First-principles data

Y2CH [R-3m] by PBEsol → formation energy per atom -0.51 eV per atom
LuAP (LuAP) by r2SCAN → highest principal lattice thermal conductivity (LTC) at 300 K from an r2SCAN phonon BTE calculation 11.58 W m⁻¹ K⁻¹
HgK4P2 [R-3m] by HSE06+D3 → calculated electronic band gap 1.78 eV
K2Ti4O9 (potassium tetratitanate) [C2/m] by r2SCAN+rVV10 → bulk modulus K 83 GPa
alpha-TiNBr [Pmmn] by optB86b-vdW → net magnetic moment μ 0.00 Bohr magnetons per atom
Bi3Np [Pm-3m] by r2SCAN → G-modulus 11 GPa, E 31 GPa
Al5FeMn4 [C2/m] by r2SCAN → G-modulus 77 GPa, E 185 GPa
SnTiO4 [Cmmm], gap: HSE06, wavelength: 589, thickness: 500 by r2SCAN with independent particles and HSE06's gap → polarization anisotropy of the absorption onset 0.45 eV, α at λ = 589 nm 0.00 per μm, theoretical maximum solar cell efficiency for a film 500 nm thick 0.0 %, independent-particle electronic dielectric constant 4.64, Abbe's number 23.9
V3SnO8 [P1] by r2SCAN+U → average volume per atom 10.3 Å³/atom
ZnMn2O4 (zinc manganite) [I41/amd] by an independent-particle absorption spectrum (r2SCAN, shifted to HSE06's gap) → Abbe's number 15.5, zero-frequency birefringence at the independent-particle level 0.246, n(0) (IPA) 2.14, independent-particle electronic dielectric constant 4.58, theoretical maximum solar cell efficiency for a film 50 nm thick 1.9 %, calculated optical absorption edge minus bandgap 0.09 eV; vs measured: refractive index 2.14 (hetaerolite, at 589 nm, along c)
InSb3S6 [R3m], (11-20)-oriented surface by r2SCAN+rVV10 → surface formation energy 0.46 J m⁻²
YMn2PN [Cmcm] by r2SCAN → G-modulus 85 GPa, E 204 GPa
InCu2Sr2 [Immm] by PBEsol → mass per unit volume 5.64 g/cm3, formation energy ΔEcp relative to the most competing phases 37 meV per atom, DOS at the Fermi level 0.62 per eV per atom
Ge2Te3 [C2/c] by HSE06 → calculated electronic band gap 1.52 eV
HfZr4C4 [I4/m] by r2SCAN → formation energy per atom -0.94 eV per atom
NaSbTe2 [R-3m] by r2SCAN → bulk modulus K 31 GPa
Al5P3Se3 [Cm], (33-1) surface by r2SCAN → surface formation energy 0.78 J m⁻²
Ni2Fe5 [I4/mmm], (001)-oriented surface by r2SCAN → surface formation energy 2.23 J m⁻²
Ba2YGaTe5 [Cmc21] by AMSET without the carriers' screening of phonons (r2SCAN's bands fitted to HSE06's, with spin-orbit coupling) → n-type carrier mobility at 300 K computed with AMSET 67 cm²/Vs, peak n-type thermoelectric power factor S²σ at 300 K from AMSET 2.8 μW/(cm K²), S (AMSET, ne = 10¹⁹ cm⁻³, T = 300 K) -173 μV K⁻¹, ZT at optimal n-type doping (T = 300 K, assumed κL) 0.07, electron mobility μe at 300 K along the second-highest-mobility axis (AMSET) 65 cm²/Vs, Fröhlich scattering rate for electrons in the pristine material at 300 K 94.4 per ps
NiBi2O6 [P312] by r2SCAN+U (remark: without LO-TO splitting) → highest phonon wavenumber at q = 0 (without LO–TO splitting) 591 cm^-1
Cd7MgTe8 [F-43m] by r2SCAN+rVV10 → largest longitudinal-mode acousto-optic figure of merit 16.60 10⁻¹⁵ s³/kg, highest value of the Brillouin figure n⁷p²/(ρv) 12.9 10⁻⁹ m² s/kg, orientation-averaged dn/dp -6.24 10⁻³ per GPa, highest photoelastic stress coefficient 50.27 per TPa
CdMg2Se3 [Cc] by r2SCAN+rVV10 → bulk modulus K 52 GPa
CaPtZn2 [Pnma] by HSE06, intrinsic part, bands filled at 300 K → spin-Hall conductivity (SHC) at the HSE06 level 226 ħ/e S/cm, SHC for spin along the spin-current direction (HSE06) 237 ħ/e S/cm
Pb6LaBa [P4/mmm] by G0W0 from r2SCAN → excited-electron lifetime at 2 eV from one-shot GW 9.0 fs, G₀W₀ IMFP for 2 eV electrons 1.5 nm, G₀W₀ IMFP for 5 eV electrons 0.8 nm, G0W0 quasiparticle lifetime of holes 2 eV below the Fermi level 5.6 fs, inelastic scattering length of holes at 2 eV in the G0W0 approximation 3.05 nm
Li2BaMgP2O8 [P-3] by r2SCAN → formation energy per atom -2.86 eV per atom
Ni2Gd5Sb [I4/mcm] by r2SCAN+rVV10 → average volume per atom 24.8 Å³/atom
WC-type vanadium mononitride [P-6m2] by r2SCAN → average volume per atom 8.5 Å³/atom; vs measured: VN (Fm-3m): volume 8.77 Å³/atom (diffraction)
AgCuSe3 [C2/c] by r2SCAN → mass per unit volume 5.99 g/cm3, formation energy ΔEcp relative to the most competing phases 112 meV per atom, cohesive energy 2.89 eV per atom, DOS at the Fermi level 0.39 per eV per atom
SrSCl [Cmce], wavelength: 355, thickness: 2000, diameter: 50, bias: 3, gap: HSE06, bands: semilocal by AMSET (on r2SCAN's bands) → photodiode electron mobility μn 4.9 cm²/Vs, μp in the photodiode 5.1 cm²/Vs
CsNbP2O8 [C2/m] by TASK → calculated difference between the minimum direct gap and the fundamental gap with the TASK functional 0.08 eV
TmCoO3 [Pnma] by HSE06 → maximum phonon frequency ω_max at Γ (HSE06, no NAC) 708 cm^-1, IR intensity of the strongest mode (HSE06) 624 km/mol per formula unit, ΣI_IR/V (all modes, HSE06) 73.91 km/mol per Å³, relative contribution of the most intense peak to the total infrared intensity at the HSE06 level 17 %
SrCo2As2O8 [P-1] by r2SCAN+U → MFP above which phonons contribute half of κL at 300 K from the Boltzmann transport equation with r²SCAN+U 10.0 nm, four-phonon scattering fraction for heat-carrying modes at 300 K from the Boltzmann transport equation with r2SCAN+U 22.9 %, r2SCAN+U isotope effect P = κ_pure/κ_nat − 1 on the lattice thermal conductivity at 300 K 0.11 %